Simulation summary

Q: What does rVV10 give for F5W (C2/c)?
A: The min. optical phonon freq. at Γ (imag. as negative) is 63.31 cm⁻¹.

Task: estimate the r2SCAN+rVV10 result for Rh2O3(II)-type Ga2O3 (+1% uniaxial deformation along [001]).
Answer: average volume per atom 9.4 Å^3/atom
Experimentally, unstrained Ga2O3 (C2/m) has a volume of 10.44 Å³/atom (273 K, diffraction).